SrP (P-62m): theory against experiment

Lattice constant a. Calculations give 8.077 Å with DFT-r2SCAN and 8.001 Å with DFT-PBEsol. Measurements give 8.04 Å (diffraction).

Lattice constant c. Calculations give 6.052 Å with DFT-r2SCAN and 5.959 Å with DFT-PBEsol. In the lab it is 6.031 Å (diffraction).

Volume. Calculations give 29 Å³/atom with LAK, 28.46 Å³/atom with PET-MAD-S 1.6 (machine-learned potential), 28.49 Å³/atom with DFT-r2SCAN, 27.45 Å³/atom with DFT-PBEsol, 27.45 Å³/atom with PET-OMAD-S (machine-learned potential), 27.57 Å³/atom with HSEsol, 28.32 Å³/atom with DFT-HSE06, 26.6 Å³/atom with DFT (LDA), 26.87 Å³/atom with HSE06+D3, 28.14 Å³/atom with r²SCAN+rVV10 and 28.57 Å³/atom with DFT-PBE. Measurements give 28.14 Å³/atom (diffraction).